Calculated properties

Compound, Symmetry, System, Functional, Remark, Result, experiment
As4P3I3, "Cm, no. 8", "atomically thin sheet, 2 layers", DFT-LDA, doubtful, work function Φ 4.99 eV, -
rock-salt rubidium chloride, -, -, GGA-PBEsol, -, ε_∞ (isotropic average) 2.393; polarization-averaged long-wavelength refractive index 1.547; Δn (n_e − n_o) 0.000, "electronic permittivity 2.19, refractive index 1.49 (rocksalt, single crystal)"
magnesium titanium trioxide (MgTiO3), -, "As-for-O substitution in a sheet, 1 in 18", HSE, -, theoretical max. energy gap near E_F 2.103 eV; theoretical E_gap (HOMO-LUMO) 2.103 eV; total spin magnetic moment of the cell 1 μB; largest local spin magnetic moment μ_spin 0.387 μB, -
TiNiSi, "F-43m, no. 216", -, GGA-PBEsol, -, harmonic mean of the directional hole effective masses 1.127 m_e; Voigt–Reuss–Hill shear modulus 100.5 GPa; modulus of elasticity (Hill average) 252.1 GPa; stiffness matrix element C11 289.2 GPa; stiffness matrix element C12 112.0 GPa, -
ordered Ga0.5Al0.5P(11-20) surface, "P3m1, no. 156", 3.8 Å film, r²SCAN, -, surface energy 0.73 J m-2, -
ordered MgS0.5Se0.5, "P-4m2, no. 115", "As-for-Se substitution, 1 in 8", GGA-PBEsol, -, energy of substitution 3.06 eV, -
SnCdSSe, "R3m, no. 160", "atomically thin sheet, 2 layers", DFT-LDA, doubtful, E_vac − E_VBM 5.30 eV, -
Ga2InAsSb2, P3m1, "Te substituting for Sb (next to 1 Ga and 3 In), 1 in 8", GGA-PBEsol, -, lattice parameter a 4.329 Å; unit-cell edge length c 10.68 Å; mean dopant-site bond length (CN = 4) 2.823 Å; relative change in volume per atom 1.119 %, -
cubic BAs, F-43m, -, GGA-PBEsol, -, lattice parameter a 4.774 Å, a = 4.777 Å
face-centered cubic gold(111) surface, -, 16.5 Å film, GGA-PBEsol, -, work function Φ 5.19 eV, "work function 5.3 eV (single crystal, (111) face)"
RuZnB4, Pmm2, "(110) surface, 9.8 Å film", GGA-PBEsol, doubtful: it includes the strain energy of another functional's geometry, surface energy 1.62 J m-2, -
ordered Sn0.25Si1.25Ge0.5C, "P3m1, no. 156", "neutral missing Si atom (site 3 of 5), 36-atom cell, from the pure elements", SevenNet-0 (machine-learned potential), -, energy of formation -0.20 eV, -
1T-iron diiodide, -, "neutral missing Fe atom, 27-atom cell, Fe-rich", DFT-LDA, doubtful: it includes the strain energy of another functional's geometry, energy of formation -0.78 eV, -
Ag3Cu5O4, "P2/m, no. 10", "neutral missing Ag atom (site 2 of 3), 24-atom cell, from the pure elements", PBE+D3(BJ), doubtful: it includes the strain energy of another functional's geometry, energy of formation 0.76 eV, -
ordered AlAs0.25P0.75, "P-43m, no. 215", -, RPBE, -, static dielectric constant ε_0 10.6, -
WSSe, "P-6m2, no. 187", "neutral missing S atom, 24-atom cell, from the pure elements", optB88-vdW, doubtful: it includes the strain energy of another functional's geometry, energy of formation 3.56 eV, -
CdZn2S3, "R3, no. 146", "neutral missing Cd atom (site 2 of 2), 24-atom cell", DFT-LDA, "doubtful: the moment doesn't fit the electron count, so bands are partly filled on this k-mesh", total spin magnetic moment of the cell 1.413 μB; largest local spin magnetic moment μ_spin 0.150 μB, -
trigermanium tetranitride (Ge3N4), "I-43d, no. 220", "neutral missing N atom, 28-atom cell", PBE+D3(BJ), -, theoretical max. energy gap near E_F 0.780 eV; theoretical E_gap (HOMO-LUMO) 0.000 eV, -
cinnabar mercury(II) telluride, -, "Cl-for-Te substitution, under +2.25% of biaxial strain in the (0001) plane, 1 in 12", GGA-PBEsol, -, lattice parameter a 4.613 Å; unit-cell edge length c 10.04 Å; mean dopant-site bond length (CN = 2) 2.664 Å; relative change in volume per atom 0.602 %, -
Ba4S3O, "Pm-3m, no. 221", -, MACE-MPA-0 (machine-learned potential), -, elastic-constant Debye temperature T_D 254.6 K, -
ordered Sn0.25Ge0.25Si0.5O2, "Pm, no. 6", -, GGA-PBEsol, -, conduction-band effective mass 0.33 m_e, -
Co3PdSi4, "R3, no. 146", "neutral Pd on the Si site (next to 6 Co, 1 Pd and 6 Si), 32-atom cell, from the pure elements", DFT-LDA, doubtful: it includes the strain energy of another functional's geometry, energy of formation 0.55 eV, -
LaMn2Ge2(101) surface, "I4/mmm, no. 139", 11.4 Å film, GGA-PBEsol, -, total magnetic moment per atom 1.02 Bohr magnetons per atom, -
monoclinic Cr3Te4(110) surface, -, 11.2 Å film, GGA-PBE, -, N(E) within ~0.2 eV of E_F 0.335 states/eV per atom; DOS spin polarization near E_F 99.79 %; largest local spin magnetic moment μ_spin 3.924 μB, -
ordered Si1.5Ge0.5C, "C2, no. 5", -, PET-OMat-S (machine-learned potential), -, cell volume per atom 13.8 Å^3/atom, -
BaLiAgGeSe4, "I-4, no. 82", -, r²SCAN, -, lattice parameter a 7.069 Å; unit-cell edge length c 8.432 Å, -
CoCu(10-10) surface, "P63/mmc, no. 194", 4.3 Å film, GGA-PBE, -, work function Φ 4.79 eV, -
SrSi2, P4332, -, GGA-PBE, -, cell volume per atom 23.5 Å^3/atom, volume 23.26 Å³/atom (diffraction)
ordered Mg0.5Zn0.5O, "P3m1, no. 156", "neutral Cu interstitial defect, 32-atom cell, from the pure elements", MACE-MPA-0+D3(BJ) (machine-learned potential), -, energy of formation 3.46 eV, -
thorium disilicide (ThSi2), "I41/amd, no. 141", "(110) surface, 7.2 Å film", DFT-LDA, doubtful: it includes the strain energy of another functional's geometry, surface energy 1.22 J m-2, -
ordered Hg0.5Mg0.5Se0.5Te0.5, "R3m, no. 160", -, GGA-PBE, -, lattice parameter a 4.493 Å; unit-cell edge length c 21.87 Å; density 5.620 g/cm^3; ⟨d_NN⟩ 2.719 Å; closest atom–atom distance 2.669 Å, -
sodium lutetium sulfide (NaLuS2), "R-3m, no. 166", "neutral missing S atom, 28-atom cell, from the pure elements", GGA-PBEsol, doubtful: it includes the strain energy of another functional's geometry, energy of formation 4.76 eV, -